Computed values

r²SCAN gives trigonal Zr9O2N4 [P-3c1] a density of 6.97 g/cm³, an energy above competing phases of 29 meV/atom, a cohesive energy of 6.90 eV/atom and a states at Fermi level of 0.37 per eV per atom.
r²SCAN+U predicts that orthorhombic Mg2FeO4 [Cmmm] has a net moment of 0.00 μB per atom.
r²SCANh, of the electrons alone, at long wavelengths predicts that CaPbZr2O6 [Pmc21] has a refractive index of 2.170 and a birefringence of 0.025.
GGA-PBEsol predicts that the (1 1 4) facet of orthorhombic Pd4InSi [Pnma] has a work function of 4.82 eV.
r²SCAN+rVV10 gives LiPdGa2 [Fm-3m] a calculated band gap of 0.00 eV.
r²SCAN predicts that monoclinic InIrO4 [P21/c] has a shear modulus of 85 GPa and a Young's modulus of 224 GPa.
r²SCAN predicts that rhombohedral Al2CO (aluminum monoxycarbide) [R-3m] has a density of 3.44 g/cm³, an energy above competing phases of 85 meV/atom and a cohesive energy of 5.83 eV/atom. In experiments on Al2CO (wurtzite, P63mc), the density is 3.09 g/cm³ (X-ray density).
PBEsol+DMFT at 600 K with a fixed double counting, paramagnetic gives tetragonal TiMn2Ga5 [I4/mmm] a paramagnet's gap by DMFT of 0.0 eV, a largest instantaneous local moment along one axis by DMFT of 3.08 μB and a paramagnet's largest lasting local moment along one axis by DMFT of 2.71 μB.
r²SCAN predicts that Mn4Co5Ga [P4/mmm] has an energy of formation of -0.14 eV per atom.
r²SCAN predicts that monoclinic Ca2CrNbO6 [P21/c] has a density of 4.66 g/cm³, an energy above competing phases of -27 meV/atom and a cohesive energy of 6.19 eV/atom.
r²SCAN gives monoclinic BaS2 (barium disulfide) [C2/c] an energy of formation of -1.67 eV per atom.
G0W0@r²SCAN predicts that rhombohedral Bi3ScO6 [R-3] (start: r²SCAN) has a least direct gap by G0W0 from r2SCAN of 3.26 eV and an excess of the least direct gap over the band gap by G0W0 from r2SCAN of 0.06 eV.
r²SCAN predicts that triclinic Ca4ZrN4 [P-1] has an energy of formation of -1.32 eV per atom.
r²SCAN+U predicts that orthorhombic Ba3CrO6 [Cmc21] has an energy of formation of -2.62 eV per atom.
HSE predicts that orthorhombic GeS (germanium monosulfide) [Cmcm] has a calculated least direct gap of 1.47 eV and a calculated band gap with spin-orbit coupling of 0.82 eV. As measured, GeS (Pnma) has a smallest direct gap of 1.6 eV (single crystal, room-temperature absorption) and a band gap of 1.65 eV.
PET-MAD, in a cluster expansion on structures that the potential relaxed and DFT didn't predicts that tetragonal Ti2Cu [I4/mmm] (pair: Cu Ti) has a disordering temperature by a learned potential's cluster expansion of 1880 K, a temperature of full disorder by a learned potential's cluster expansion of 1910 K and an ordering energy by a learned potential's cluster expansion of 114 meV per atom.